With r2SCAN, we obtain for Dy4NiHg (F-43m) a V/N of 24.8 Å³ per atom.

With r2SCAN, we obtain for Zr3Cu3C (Fd-3m, No. 227) a V/N of 15.2 Å³ per atom.

Calculations on Ca2(O2)F2 (P-3m1, No. 164) with r2SCAN+rVV10 yield a V/N of 13.5 Å³ per atom.

With r2SCAN+rVV10, we obtain for Mn3N (P6_322, No. 182) a V/N of 11.6 Å³ per atom.

With r2SCAN+U, we obtain for La11V12O36 (P1, No. 1) a V/N of 12.1 Å³ per atom.

With r2SCAN, we obtain for Zr2Cu2Be15 (R-3m, No. 166) a V/N of 9.8 Å³ per atom.

With r2SCAN+rVV10, we obtain for SiPN3 (Cc, No. 9) a V/N of 11.1 Å³ per atom.

Calculations on SrCoF5 (P2_1/c, No. 14) with r2SCAN+U yield a V/N of 13.1 Å³ per atom.

With r2SCAN, we obtain for β-LiGaO2 a V/N of 10.8 Å³ per atom. In experiments on it, the volume is 10.75 Å³/atom (diffraction).

Calculations on Ni6SnTe2 (I4mm, No. 107) with r2SCAN yield a V/N of 15.1 Å³ per atom.

With r2SCAN, we obtain for τ-Ta2Co21B6 a V/N of 9.8 Å³ per atom.

Calculations on LiAl2Te3I (Pma2, No. 28) with r2SCAN+rVV10 yield a V/N of 31.7 Å³ per atom.

With r2SCAN+rVV10, we obtain for HgGaSbTe (R3m, No. 160) a V/N of 31.3 Å³ per atom.

Calculations on Rb2SiP2 (Ibam, No. 72) with LAK yield a V/N of 29.7 Å³ per atom.

Calculations on Sr5Ti5O13 (P4/m, No. 83) with r2SCAN yield a V/N of 12.9 Å³ per atom.

With PBEsol, we obtain for V3GaC2 (P6_3/mmc, No. 194) a V/N of 10.6 Å³ per atom.

Calculations on SrGdNiO4 (I4mm, No. 107) with r2SCAN yield a V/N of 12.2 Å³ per atom.

Calculations on Cu2MgSiSeS3 (Cm, No. 8) with r2SCAN yield a V/N of 19.3 Å³ per atom.

Calculations on ScTeS (Cmcm, No. 63) with r2SCAN+rVV10 yield a V/N of 24.9 Å³ per atom.

With r2SCAN, we obtain for Heusler Co2TiAl (Fm-3m) a V/N of 12.3 Å³ per atom.

With r2SCAN, we obtain for HfTaP (Pnma) a V/N of 16.6 Å³ per atom.

Calculations on NaSnS2 (R-3m, No. 166) with r2SCAN+rVV10 yield a V/N of 21.6 Å³ per atom.

With r2SCAN+rVV10, we obtain for SrZnAsF (P4/nmm, No. 129) a V/N of 18.8 Å³ per atom.

Calculations on Mg2GeSiN4 (Pmn2_1, No. 31) with HSE06 yield a V/N of 11.1 Å³ per atom.

With r2SCAN, we obtain for DyAl (Pm-3m) a V/N of 23.0 Å³ per atom.

Calculations on SiP (P6_3/mmc, No. 194) with r2SCAN+rVV10 yield a V/N of 20.6 Å³ per atom. Measurements on SiP (Cmc21) find a volume of 20.64 Å³/atom (293 K, diffraction).

Calculations on LiLa2MoO6 (P2_1/c, No. 14) with r2SCAN+U yield a V/N of 12.6 Å³ per atom. Measurements on it find a volume of 12.54 Å³/atom (295 K, diffraction).

Calculations on LaMgNi4 (F-43m, No. 216) with r2SCAN yield a V/N of 14.8 Å³ per atom.

With r2SCAN, we obtain for Na6TeO6 (R-3, No. 148) a V/N of 12.9 Å³ per atom.

With r2SCAN, we obtain for CuAl2-type FeGe2 a V/N of 14.3 Å³ per atom.

With r2SCAN, we obtain for rock-salt ZrC a V/N of 13.1 Å³ per atom. In the lab, it shows a volume of 12.98 Å³/atom (298 K, diffraction).

Calculations on NaCa6La (Fm-3m, No. 225) (spin polarisation off) with r2SCAN yield a V/N of 42.0 Å³ per atom.